Calculated properties

r2SCAN+U predicts that the francium cobalt fluoride Fr3CoF7 (Pbam, no. 55) has a theoretical E_gap of 1.09 eV. DFT-r2SCAN predicts that the Mo-Fe-Ni compound MoFe2Ni (P4/mmm, no. 123) has a theoretical E_gap of 0.00 eV. DFT-HSE06 gives MnSe2O5 (C2/c, no. 15) a theoretical E_gap of 3.72 eV. DFT-HSE06 predicts that hexagonal WO3 (P6/mmm, no. 191) has a theoretical E_gap of 1.75 eV. Experimentally, WO3 (P6/mmm) has a band gap of 2.81 eV (nanostructure, UV-vis diffuse reflectance).